| compound | space group | case | functional | remark | result | observed |
|---|---|---|---|---|---|---|
| monoclinic HfSSe | P2/m, no. 10 | - | vdW-DF-cx | - | shear modulus (Hill average) 27.54 GPa; Young's modulus (Hill average) 67.00 GPa | - |
| Si2CGe | P3m1 | - | WC | - | density of states within about 0.2 eV of the Fermi level 0.246 states/eV per atom | - |
| orthorhombic GeSiO4 | Cmmm, no. 65 | at the lattice parameters of SnSiO4 | DFT-PBEsol | - | hole mass (harmonic mean over directions) 1.397 m_e | - |
| monoclinic WTiO4 | P2/c, no. 13 | - | DFT-PBE | - | volume 10.9 Å³ per atom | - |
| CoGa2 | P4/mmm | - | DFT-r2SCAN | doubtful: it includes the strain energy of another functional's geometry | formation energy -0.17 eV per atom | - |
| cubic ZnAlC | F-43m, no. 216 | - | MACE-MPA-0 (machine-learned potential) | - | formation energy 0.60 eV per atom | - |
| trigonal CaB2I8 | P-3m1, no. 164 | - | HSE06@PBE | - | computed smallest direct gap 2.420 eV | - |
| orthorhombic GaB3As4 | Imm2, no. 44 | at p = 3 GPa | r²SCAN+rVV10 | - | lattice constant a 3.488 Å; lattice constant b 13.68 Å; lattice constant c 6.160 Å; density 4.541 g/cm³; mean distance to the nearest neighbour 1.991 Å; mean distance from the As site to its first shell of neighbours 1.991 Å | - |
| SnCdSe2 | - | 2D form, at the lattice parameters of SnHgSe2 | SCAN | - | computed smallest direct gap 2.080 eV | - |
| tetragonal Tm12Fe3In2 | I4/mmm, no. 139 | - | DFT-PBE | - | lattice constant a 9.622 Å; lattice constant c 9.291 Å | - |
| cubic AuBiIn | F-43m, no. 216 | - | DFT-PBEsol | - | lowest optical phonon at the zone centre (negative if imaginary) 88.35 cm⁻¹ | - |
| orthorhombic Fe4Co5Pt | Cmmm, no. 65 | - | DFT-PBE | - | density of states within about 0.2 eV of the Fermi level 0.911 states/eV per atom; spin polarisation near the Fermi level -62.91 %; largest spin moment on one atom 2.630 μB | - |
| hexagonal MoSn2 | P6222, no. 180 | biaxially strained by -0.8% in the (0001) plane | DFT-PBE | - | volume 19.7 Å³ per atom | - |
| tetragonal TiTaCN | P4/mmm, no. 123 | at the lattice parameters of TiHfCN | DFT-PBEsol | - | computed band gap 0.00 eV | - |
| tetragonal PtPdNi2 | P4mm, no. 99 | - | WC | - | density of states within about 0.2 eV of the Fermi level 1.407 states/eV per atom; mean Fermi velocity 2.655 10⁵ m/s; spin polarisation near the Fermi level -59.42 %; largest spin moment on one atom 0.823 μB | - |
| monoclinic Ga4P2AsSb | Pm, no. 6 | - | DFT-PBE | doubtful | elastic Debye temperature 328.4 K | - |
| tetragonal FeZnTe2 | P-4m2, no. 115 | biaxially strained by +2.4% in the (001) plane | rev-vdW-DF2 | - | volume 25.5 Å³ per atom | - |
| orthorhombic Li3Ag2F5 | Immm, no. 71 | biaxially strained by +1.6% in the (001) plane | DFT-PBEsol | - | lattice constant a 2.919 Å; lattice constant b 4.468 Å; lattice constant c 16.35 Å; density 5.163 g/cm³; mean distance to the nearest neighbour 2.055 Å; shortest distance from Ag to its first shell of neighbours 2.335 Å | - |
| cubic NaCl | F-43m, no. 216 | - | DFT-PBE | - | volume 30.4 Å³ per atom | NaCl (Fm-3m): volume = 22.43 Å³/atom (298 K, diffraction) |
| monoclinic SiGeN2O | Cc, no. 9 | uniaxial strain ε = +2% along [100] | DFT-PBE | - | lattice constant a 9.396 Å; lattice constant b 5.651 Å; lattice constant c 5.019 Å; density 3.607 g/cm³; mean distance to the nearest neighbour 1.712 Å; shortest distance from Ge to its first shell of neighbours 1.790 Å | - |
| trigonal Ga2SeS | P3m1, no. 156 | - | SevenNet-0+D3(BJ) (machine-learned potential) | - | volume 23.0 Å³ per atom | - |
| spinel MgRh2O4 | - | uniaxial strain ε = -1% along [001] | DFT-PBEsol | doubtful | electron effective mass 0.57 electron masses | - |
| cubic Ac2ZnGe | Fm-3m, no. 225 | - | DFT (LDA) | - | formation energy -0.42 eV per atom | - |
| Fe2TaNbO8 | Imm2 | - | PBE+U | - | formation energy -2.56 eV per atom | - |